DFT results

r²SCAN gives FeCrTe₂ [P3̄m1] a density of states N(E) averaged over approximately E_F ± 0.2 eV of 0.409 states/eV per atom, an avg. Fermi velocity v_F of 4.342 10⁵ m/s, a spin polarization P close to the Fermi level of 77.15 % and a maximum local spin moment of 3.452 μB.
GGA-PBEsol gives SnSi3Ge4 [Amm2] (-1% biaxial strain in the (010) plane) a strain energy of 2.099 meV atom⁻¹ and an average in-plane stress (σ_xx + σ_yy)/2 (tensile > 0) of -1.458 GPa.
GGA-PBE predicts that Al₃As₂Sb [I4̄m2] (+1.5% [001] uniaxial strain) has a calculated minimum direct band gap of 1.048 eV.
GGA-PBEsol gives TaTi2RuO8 [Pmmm] a volume per atom of 10.8 A^3/atom.
SevenNet-0 (machine-learned potential) gives InScSi₂O₇ [C2] (applied [010]–[001] shear of +1.5%) a strain energy of 0.681 meV atom⁻¹ and a shearing stress of 1.196 GPa.
GGA-PBEsol gives vacancy-ordered double perovskite SnCs₂Br₆ [Fm3̄m] a polycrystalline shear modulus in the Voigt-Reuss-Hill approximation of 6.14 GPa, a Young's modulus (Voigt–Reuss–Hill average) of 15.54 GPa, an elastic stiffness c11 of 16.89 GPa, an elastic stiffness c12 of 8.14 GPa and an elastic stiffness c44 of 7.71 GPa.
GGA-PBEsol predicts that SnMnIn₂Te₄ [I4̄2m] has a total magnetic moment per atom of 0.00 μB/atom.
PBE+D3+SOC predicts that half-Heusler SnAuMg [F4̄3m] has a density of states N(E) averaged over approximately E_F ± 0.2 eV of 0.337 states/eV per atom and an avg. Fermi velocity v_F of 9.407 10⁵ m/s.
GGA-PBEsol predicts that InGa4P4Sb [R3m] (-1% uniaxial strain along [0001]) has a lattice parameter along the a axis of 4.011 angstrom, a unit-cell parameter c of 48.69 angstrom, a crystallographic density D_x of 4.696 g/cm^3, a mean nearest-neighbour distance of 2.391 angstrom, a minimum first-shell distance around In of 2.493 angstrom and a longest In–neighbour distance in the first coordination sphere of 2.528 angstrom.
r²SCAN predicts that In₃As₂Sb [P1] (+1.5% (010) biaxial strain) has a calculated band gap of 0.00 eV.
GGA-PBE predicts that AlLa₂As₃ [P6̄m2] (under 2 GPa pressure) has a volume per atom of 25.9 A^3/atom.
LDA predicts that TaTiGe₂Si₂ [F222] has a density of states N(E) averaged over approximately E_F ± 0.2 eV of 0.273 states/eV per atom.
GGA-PBEsol predicts that Zn₂MgO₃ [Cmc2₁] has a lattice parameter along the a axis of 3.261 angstrom, a lattice constant b of 16.83 angstrom, a unit-cell parameter c of 5.186 angstrom, a crystallographic density D_x of 4.739 g/cm^3, a mean nearest-neighbour distance of 1.969 angstrom and a minimum first-shell distance around Zn of 1.968 angstrom.
revPBE gives FeO [I4̄m2] (under 3 GPa pressure) a density of states N(E) averaged over approximately E_F ± 0.4 eV of 1.104 states/eV per atom and a maximum local spin moment of 2.817 μB. In the lab, FeO (Fm-3m) shows an ordered moment of 4.03 μB (for Fe, for the composition Fe₀.₉₉O, at 8 K, by neutron diffraction, on a powder).
GGA-PBEsol gives SrSc2SnO6 [R32] a wavenumber of the lowest-lying optical phonon at the Brillouin zone centre (negative if imaginary) of -184.4 cm⁻¹.
GGA-PBE gives AlFeBi₂O₆ [R3] (+2.4% (112̄0) biaxial strain) a unit-cell parameter c of 14.21 angstrom, a crystallographic density D_x of 7.753 g/cm^3, a mean nearest-neighbour distance of 1.986 angstrom, a minimum first-shell distance around Fe of 1.944 angstrom, a longest Fe–neighbour distance in the first coordination sphere of 2.437 angstrom and a (112̄0) out-of-plane strain of -1.090 %.
SevenNet-0 (machine-learned potential) gives L12 TiZn3 [Pm-3m] a bulk modulus B of 105 GPa.
HSEsol gives SnSi₄C₅ [I4̄m2] (under 15 GPa pressure) a calculated minimum direct band gap of 1.968 eV.
GGA-PBEsol predicts that RuSi [P6̄m2] has a crystallographic density D_x of 8.203 g/cm^3, a mean nearest-neighbour distance of 2.457 angstrom, a lattice parameter along the a axis of 2.895 angstrom, a unit-cell parameter c of 3.602 angstrom and a ⟨d⟩ from the Si site to its 12 NNs of 2.676 angstrom. In the lab, RuSi (FeSi type, P213) shows a density of 8.25 g/cm³.
GGA-PBEsol gives Y3AlN4 [R-3m] a wavenumber of the lowest-lying optical phonon at the Brillouin zone centre (negative if imaginary) of 102.2 cm⁻¹.
GGA-PBEsol predicts that Al₂GaInO₆ [R3] (under 2.5 GPa pressure) has a relative volume variation of -1.168 %.
GGA-PBE gives Ga₃B₂P₃Sb₂ [R3m] (under 4 GPa pressure) a lattice parameter along the a axis of 3.741 angstrom, a unit-cell parameter c of 47.16 angstrom, a crystallographic density D_x of 4.944 g/cm^3, a mean nearest-neighbour distance of 2.236 angstrom, a minimum first-shell distance around Sb of 2.269 angstrom and a longest Sb–neighbour distance in the first coordination sphere of 2.614 angstrom.
GGA-PBE gives TiZrHf₂O₈ [P4̄2m] (-4.5% (001) biaxial strain) a m_e* of 2.57 mₑ.
PBE+D3(BJ) gives SnSiO4 [C2] (remark: doubtful) a harmonic mean of the directional hole effective masses of 5.076 mₑ.
GGA-PBEsol predicts that AgKCl₂ [P3̄m1] has a bulk modulus B of 34 GPa.
GGA-PBE predicts that In₅N₄As [Imm2] has a volume per atom of 18.2 A^3/atom.
GGA-PBE gives CuCoHf₄ [C2/m] (-0.75% [010] uniaxial strain) a lattice parameter along the a axis of 11.31 angstrom, a lattice constant b of 3.156 angstrom, a unit-cell parameter c of 6.388 angstrom, a crystallographic density D_x of 12.71 g/cm^3, a mean nearest-neighbour distance of 2.779 angstrom and a minimum first-shell distance around Cu of 2.809 angstrom.
GLLB-SC gives 3C-SiC [F4̄3m] (uniaxial [001] strain of +2.4%, laterally clamped) a m_e* of 0.31 mₑ. In experiments on unstrained SiC (zincblende, F-43m), the electron mass is 0.31 m_e.
GGA-PBE predicts that Al₃PAs₂ [P3m1] has a volume per atom of 22.6 A^3/atom.
GLLB-SC gives MgZrO3 [Cm] (-3.6% biaxial strain in the (001) plane) a calculated band gap of 5.46 eV.
PET-MAD-S 1.6 (machine-learned potential) gives InAg [P6̄m2] (+0.75% [112̄0] uniaxial strain) (remark: without LO-TO splitting) a highest-frequency Γ mode without LO–TO splitting of 144 cm⁻¹.
PBE+D3(BJ) gives MoTiS₂Se₂ [P3m1] (+1.5% [112̄0] uniaxial strain) a strain energy of 1.842 meV atom⁻¹ and a σ_uniaxial (tensile > 0) of 2.153 GPa.